Computed values

Compound, Symmetry, System, expt., Theory, Remark, Result
YSe2 (yttrium diselenide), P21/c, -, -, r²SCAN + SOC, "The undoped crystal's own electrons and holes change the coefficient by 10 μV/K or more up to 10¹⁹ per cm³ at 600 K and up to 10¹⁹ at 900 K, and the second set's often at heavier doping and lower temperature too. Those values hang on the gap, and on giving electrons and holes the same relaxation time. r2SCAN usually makes a gap too narrow. HSE06 gives these bands a gap of 0.54 eV", "σ/τ (undoped, 300 K) 0.021 ×10¹⁸ per Ω m s"
MgZr/amorphous silica interface, -, -, -, r²SCAN, a learned potential made the glass, W_sep (unrelaxed) 1.134 J m⁻²
Cd2ZnPuO6, R3, -, -, HSE, -, theoretical band-gap energy 2.6 eV
Y2IrPtC, P4/mmm, -, -, r²SCAN, -, main component Vzz of the EFG tensor at Pt 4.80 ×10²¹ V/m²; electric field gradient asymmetry η at the platinum nucleus 0.00
PaRuV2O8, Cmmm, -, -, r²SCAN+U shifted to the HSE06 gap, -, direct-transition absorption onset at α = 10 × 10⁴ cm⁻¹ 2.09 eV; direct-transition absorption coefficient α(589 nm) 13 per μm
Ti4CuAuN2, P-6m2, -, -, r²SCAN, -, B/G 2.20
Pd4PtBi, C2/m, -, -, r²SCAN, -, main component Vzz of the EFG tensor at Pt 16.6 ×10²¹ V/m²; electric field gradient asymmetry η at the platinum nucleus 0.03
SrSb2F12, P-1, "Cr on Sb's site, in the growth that favours it most", -, r²SCAN+rVV10 with HSE06 band edges, -, formation energy for EF in the middle of the band gap 0.23 eV
columbite-type MgV2O6, Pbcn, "Si on V's site, in the growth that favours it most", -, r²SCAN with HSE06 band edges, further charges may be stable, formation energy for EF in the middle of the band gap 2.25 eV
Bi2Sb2Te3Se3, R3m, hole-type charge carriers, -, HSE06 + SOC, -, Seebeck coefficient at 300 K and a carrier concentration of 1e+19 cm⁻³ 143 μV/K; Seebeck coefficient at 300 K and a carrier concentration of 1e+21 cm⁻³ 19 μV/K
GaV4S8, F-43m, r²SCAN-relaxed geometry, "band gap 0.2 eV (single crystal, 300 K, extrapolation of the optical conductivity edge)", HSE, -, theoretical band-gap energy 0.5 eV
CaMnGe2O7, C2, -, -, r²SCAN + SOC, -, orbital magnetic moment of manganese with spins along the b axis -0.017 μB